Crystal & Space group & System & Theory & Remark & Result & observed \\
\hline
(11-20) Bi2AgPt surface & P-3m1, trigonal & thickness t = 8.9 Å & r2SCAN+SOC & - & surface energy 0.64 J/m2 & - \\
MgBa2O3 & C2/c, monoclinic & arsenic-for-oxygen substitution (site 1 of 4), 1 in every 12 substituted & DFT (r2SCAN) & doubtful & net spin moment of the cell 0.500 μB; largest spin moment on one atom 0.213 μB & - \\
V2TiN & P4/nmm, tetragonal & zirconium-for-titanium substitution, 1 in every 8 substituted & hybrid DFT (HSE06) & - & substitution energy 0.40 eV & - \\
(100) Al2GaN3 surface & C2/m, monoclinic & thickness t = 12.3 Å & HSEsol & - & calculated band gap 3.12 eV & Al2GaN3 (alloy, P63mc): band gap = 4.87 eV (film, optical transmittance and reflectance) \\
V3Mo2Rh & P4/mmm & neutral V vacancy (next to 4 Mo, 4 Rh and 6 V), 24-atom cell & DFT (r2SCAN) & - & density of states within about 0.4 eV of the Fermi level 0.813 states/eV per atom & - \\
Y2CaO4 & Fd-3m, cubic & vanadium-for-yttrium substitution, 1 in every 16 substituted & r2SCANh & doubtful & calculated widest gap near the Fermi level 2.506 eV & - \\
(110) ZnCuAuRh surface & F-43m, cubic & thickness t = 6.4 Å & hybrid DFT (HSE06) & doubtful & work function 4.78 eV & - \\
(11-20) Zn4HgS2Te3 surface & R3m, rhombohedral & thickness t = 4.1 Å & r2SCAN+rVV10 & - & surface energy 0.26 J/m2 & - \\
(110) InAuSb surface & F-43m, cubic & thickness t = 11.8 Å & DFT (LDA) & - & work function 4.60 eV & - \\
Cu2Al3 & P-3m1 & (11-20) surface, 4.1 Å film & DFT (r2SCAN) & - & mean distance to the nearest neighbour 2.485 Å; distance between the film's outermost nuclei 2.272 Å; shortest distance between two atoms 2.476 Å & - \\
(110) WTa surface & Fd-3m, cubic & thickness t = 9.1 Å & r2SCAN+SOC & - & work function 4.83 eV & - \\
Pd3Ta & Pmmn, orthorhombic & - & rev-vdW-DF2 & - & density of states within about 0.2 eV of the Fermi level 0.523 states/eV per atom & - \\